Computed values

- NaCmSe2 (R-3m): r2SCAN+rVV10 V/N 26.2 Å³ per atom
- MnIn2Se3S (P1, No. 1): r2SCAN+rVV10 V/N 26.9 Å³ per atom
- AgScSnTe3 (Cmcm, No. 63): r2SCAN+rVV10 V/N 27.4 Å³ per atom
- Li5YS4 (Immm, No. 71): r²SCAN V/N 18.5 Å³ per atom
- Pb2AtBr3 (P3m1): r2SCAN+rVV10 V/N 37.4 Å³ per atom
- Sc6Mg5Sb (Cmmm): r²SCAN V/N 22.8 Å³ per atom
- Ca4Al6O12Te (I-43m): r²SCAN V/N 16.7 Å³ per atom
- GdNpO5 (C2/c, No. 15): r²SCAN V/N 15.8 Å³ per atom
- Cs2TlCd2Cl7 (I4/mmm, No. 139): r2SCAN+rVV10 V/N 30.3 Å³ per atom
- Sr2PdSn2 (C2/m, No. 12): r²SCAN V/N 29.0 Å³ per atom
- Na2UO2(P2O7) (Pna21, No. 33): r²SCAN V/N 13.4 Å³ per atom [experimental value: volume 13.42 Å³/atom (diffraction)]
- MgCuAl (Imma, No. 74): r²SCAN V/N 15.6 Å³ per atom
- NaSr2BiO (P4/mmm, No. 123): r2SCAN+rVV10 V/N 24.9 Å³ per atom
- KBa4F10 (I4/m, No. 87): r²SCAN V/N 19.8 Å³ per atom
- HfTiSbAs (P-3m1, No. 164): r²SCAN V/N 20.4 Å³ per atom
- C6H16MgO8 (P21/c, No. 14): r2SCAN+rVV10 V/N 8.4 Å³ per atom [experimental value: volume 8.87 Å³/atom (293 K, diffraction)]
- KTlFe2I8 (C2/m, No. 12): r2SCAN+U+rVV10 V/N 41.9 Å³ per atom
- CsAuBrCl2 (I4/mmm, No. 139): r2SCAN+rVV10 V/N 30.7 Å³ per atom
- Ba6In2Ga (P42/mnm, No. 136): r²SCAN V/N 44.4 Å³ per atom
- TaMnRuSi (F-43m, No. 216): r²SCAN V/N 13.3 Å³ per atom
- Ga2CrCl8 (C2/m, No. 12): r2SCAN+U+rVV10 V/N 26.1 Å³ per atom
- Pt2AuGa4 (C2/m, No. 12): r²SCAN V/N 17.6 Å³ per atom
- LaRu3Ga2 (P6/mmm, No. 191): r²SCAN V/N 17.6 Å³ per atom
- CsAg7S4 (P4/n): r²SCAN V/N 22.2 Å³ per atom [experimental value: volume 21.84 Å³/atom (diffraction)]